zirconium disilicide (ZrSi₂) in #225 / PET-OMat-S (machine-learned potential) / atomic volume: 20.6 Å^3/atom; vs measured: ZrSi2 (Cmcm): volume = 16.71 Å³/atom (diffraction)
Na3SbO4 in P-43n / r2SCAN / atomic volume: 14.9 Å^3/atom; vs measured: Na3SbO4 (P2/c): volume = 12.21 Å³/atom (diffraction)
potassium indium chloride K₃InCl₆ in #225, external pressure of 4.5 GPa / LDA / atomic volume: 25.9 Å^3/atom; vs measured: K3InCl6 (P21/c) at ambient pressure: volume = 27.65 Å³/atom (295 K, diffraction)
zirconium ditelluride (ZrTe₂) in #164, under biaxial strain of +2% in the (0001) plane / optB88-vdW / atomic volume: 31.7 Å^3/atom
calcium hafnium cadmium carbide Ca₃Hf₃Cd₂C₂ in #115, under biaxial strain of +3% in the (001) plane / PBEsol / atomic volume: 21.5 Å^3/atom
L12 TiPt3 in Pm-3m / optB88-vdW / atomic volume: 15.4 Å^3/atom; vs measured: volume = 14.80 Å³/atom (diffraction)
cesium mercury sulfide Cs₂HgS₂ in #55, under biaxial strain of -2.4% in the (010) plane / PBEsol / atomic volume: 35.3 Å^3/atom
scandium aluminate (ScAlO₃) in #146, under biaxial strain of -1% in the (0001) plane / PET-MAD-S 1.6+D3(BJ) (machine-learned potential) / atomic volume: 9.8 Å^3/atom; vs measured: unstrained ScAlO3 (Pnma): volume = 9.30 Å³/atom (diffraction)
CsAlO2 in Fd-3m / LDA / atomic volume: 16.4 Å^3/atom; vs measured: volume = 16.60 Å³/atom (diffraction)
wurtzite magnesium sulfide, under biaxial strain of +1.6% in the (0001) plane / PBE / atomic volume: 23.4 Å^3/atom; vs measured: unstrained MgS (Fm-3m): volume = 17.61 Å³/atom (diffraction)
Ti₂Pt₂SiGe in #115, -3.6% strain applied along the [100] axis / AM05 / atomic volume: 16.7 Å^3/atom
hafnium germanate (HfGeO₄) in #115 / PBEsol / atomic volume: 10.4 Å^3/atom; vs measured: HfGeO4 (I41/a): volume = 10.34 Å³/atom (diffraction)
matlockite-type BaFCl in #129 / PBEsol / atomic volume: 22.8 Å^3/atom; vs measured: volume = 23.56 Å³/atom (diffraction)
Li₃CuB₄C₄ in #10 / PBE / atomic volume: 8.1 Å^3/atom
Mn-Pt-Ni compound Mn₂PtNi in #47 / vdW-DF-cx / atomic volume: 13.3 Å^3/atom
WMoS₃Se in #156, under biaxial strain of -1.5% in the (0001) plane / GFN1-xTB (tight binding) / atomic volume: 17.3 Å^3/atom
wurtzite aluminum nitride, under biaxial strain of +0.75% in the (0001) plane / MEAM (force field) / atomic volume: 10.5 Å^3/atom; vs measured: unstrained AlN (P63mc): volume = 10.43 Å³/atom (diffraction)
SnSi₅Ge₆ in #5, +1% strain applied along the [010] axis / GFN1-xTB (tight binding) / atomic volume: 23.8 Å^3/atom
hafnium zirconium oxide HfZr₂O₆ in #164 / MACE-MPA-0 (machine-learned potential) / atomic volume: 11.3 Å^3/atom
barium manganite (BaMnO₃) in #160 / PET-OMat-S (machine-learned potential) / atomic volume: 13.7 Å^3/atom; vs measured: BaMnO3 (P63/mmc): volume = 13.54 Å³/atom (diffraction)
Ta-Ru compound Ta₃Ru₂ in #123 / PBEsol / atomic volume: 15.9 Å^3/atom
In5Ga3Se6S2 in P3m1, +0.8% uniaxial strain along [0001] / PET-MAD-S 1.6+D3(BJ) (machine-learned potential) / atomic volume: 26.9 Å^3/atom
WSSe in #156 / PBE+D3(BJ) / atomic volume: 18.6 Å^3/atom
SbVS₄ in #194 / PBE+D3(BJ) / atomic volume: 19.3 Å^3/atom
GaAl2SbAs2 in I-4m2, at 4 GPa / SevenNet-l3i5 (machine-learned potential) / atomic volume: 24.5 Å^3/atom
hafnium vanadium sulfide HfVS₄ in #164, under biaxial strain of -1% in the (0001) plane / PBE+D3(BJ) / atomic volume: 18.6 Å^3/atom
tantalum chromium carbide Ta₂CrC₃ in #71, under biaxial strain of +1% in the (001) plane / MACE-MPA-0 (machine-learned potential) / atomic volume: 10.5 Å^3/atom
Al₂NP in #160 / PET-MAD-S 1.6 (machine-learned potential) / atomic volume: 14.9 Å^3/atom
yttrium orthoaluminate (YAlO₃) in #140, external pressure of 2 GPa / PET-OMat-S (machine-learned potential) / atomic volume: 10.2 Å^3/atom; vs measured: YAlO3 (P63/mmc) at ambient pressure: volume = 12.34 Å³/atom (diffraction)
indium aluminum gallium nitride In₄AlGaN₆ in #8 / PBE / atomic volume: 14.3 Å^3/atom
ordered In₀.₂₅Ga₀.₇₅N in #38 / SevenNet-0 (machine-learned potential) / atomic volume: 12.8 Å^3/atom
Ge₂BiSbSe₅ in #160 / r2SCAN+rVV10 / atomic volume: 26.1 Å^3/atom